{"formula": "MgHgS2", "sg": "I-42d", "xc": "r2SCAN", "remark": "doubtful", "lattice thermal conductivity along the c axis at 300 K [W/(m K)]": 1.318}
{"formula": "SnAl2ZnN4", "sg": "I-4, tetragonal", "xc": "PBEsol", "remark": "doubtful", "lattice thermal conductivity along the c axis at 300 K [W/(m K)]": 50.19}
{"formula": "MgCdZnTe3", "sg": "R3m", "xc": "r2SCAN", "remark": "doubtful", "lattice thermal conductivity along the c axis at 300 K [W/(m K)]": 4.487}
{"formula": "In5AlSb6", "sg": "P-4m2", "xc": "r2SCAN", "remark": "doubtful", "lattice thermal conductivity along the c axis at 300 K [W/(m K)]": 8.407}
{"formula": "Al4CdAs4Te", "sg": "R3m, rhombohedral", "xc": "r2SCAN", "remark": "doubtful", "lattice thermal conductivity along the c axis at 300 K [W/(m K)]": 3.602}
{"formula": "YAsO3", "sg": "R3m", "xc": "PBEsol", "remark": "doubtful", "lattice thermal conductivity along the c axis at 300 K [W/(m K)]": 5.163}
{"formula": "TiSi2C3", "sg": "P3m1", "case": "at 10 GPa", "xc": "r2SCAN", "remark": "doubtful: two programs disagree under PBEsol", "lattice thermal conductivity along the c axis at 300 K [W/(m K)]": 68.45}
{"formula": "rhombohedral BN", "case": "+2% [11-20] uniaxial strain", "xc": "r²SCAN+rVV10", "remark": "doubtful: two programs disagree under rev-vdW-DF2", "lattice thermal conductivity along the c axis at 300 K [W/(m K)]": 12.59, "measured": "unstrained BN (P63/mmc): thermal conductivity = 3.3 W/(m K) (along c, 295 K, thermoreflectance)"}
{"formula": "Al3B2P5", "sg": "R3m, rhombohedral", "xc": "r2SCAN", "remark": "doubtful: the k-mesh, or the interpolation on it, may be too coarse", "lattice thermal conductivity along the c axis at 300 K [W/(m K)]": 25.61}
{"formula": "GeSi5", "sg": "I-4m2, tetragonal", "xc": "r2SCAN", "remark": "doubtful: two programs disagree under PBEsol", "lattice thermal conductivity along the c axis at 300 K [W/(m K)]": 57.39}
{"formula": "Al3In2P3As2", "sg": "R3m, rhombohedral", "xc": "r2SCAN", "remark": "doubtful: two programs disagree under PBEsol", "lattice thermal conductivity along the c axis at 300 K [W/(m K)]": 11.79}
{"formula": "Mg2BaP2", "sg": "I4/mmm, tetragonal", "xc": "PBEsol", "remark": "doubtful: two programs disagree under PBEsol", "lattice thermal conductivity along the c axis at 300 K [W/(m K)]": 1.908}